Computed values

Task: estimate the DFT (PBEsol) result for tetragonal W₂NiCuAl₄ (space group P4/mmm, no. 123) (-0.8% biaxial strain in the (001) plane).
Answer: mean atomic volume 13.8 Å³/atom

Q: What does PET-OMat-S (machine-learned potential) give for rhombohedral AuNiSn₂ (space group R3, no. 146)?
A: The ΔEf is -0.19 eV atom⁻¹.

Q: What does HSE06@PBE give for LaYIn2O6 (space group P3m1) (at 9 GPa)?
A: The computed minimum vertical band gap is 3.266 eV.

Q: What does r2SCAN meta-GGA give for monoclinic SnV₃O₇ (space group P2₁/m, no. 11)?
A: The net magnetic moment μ is 0.27 μ_B/atom.

Q: What does AM05 give for tetragonal Fe₂CoPd (space group P4/mmm, no. 123)?
A: The net magnetic moment μ is 1.87 μ_B/atom.

Q: What does GW (G₀W₀@PBE) give for GaAs?
A: The computed minimum vertical band gap is 0.981 eV.
Measurements on GaAs (F-43m) find a band gap of 1.4 eV (cubic, 298 K).

Q: What does DFT (PBE) give for Y (space group R-3m) (at 6 GPa)?
A: The mean atomic volume is 29.0 Å³/atom.
In the lab, Y (P63/mmc) at ambient pressure shows a volume of 33.01 Å³/atom (diffraction).

Q: What does SCAN give for cubic MoOS (space group F4̄3m, no. 216)?
A: The net magnetic moment μ is 0.67 μ_B/atom.

Q: What does DFT (PBEsol) give for CrFeNiZn (space group P4mm)?
A: The mean atomic volume is 12.2 Å³/atom.

Task: estimate the DFT (PBE) result for AgSe3 (space group P4/mmm).
Answer: ΔEf 0.13 eV atom⁻¹

Task: estimate the DFT-LDA result for Ge2SbGaTe5 (space group P3m1) (+1.5% biaxial strain in the (0001) plane, other dimensions held).
Answer: density of states N(E) averaged over approximately EF ± 0.2 eV 0.276 states/eV per atom

Task: estimate the PET-OMAD-S (machine-learned potential) result for trigonal ScGaAlN₃ (space group P3m1, no. 156) (+3.6% shear strain between [1-100] and [11-20]).
Answer: energy difference ΔE with respect to the unstrained lattice 6.361 meV atom⁻¹ and τ 5.877 GPa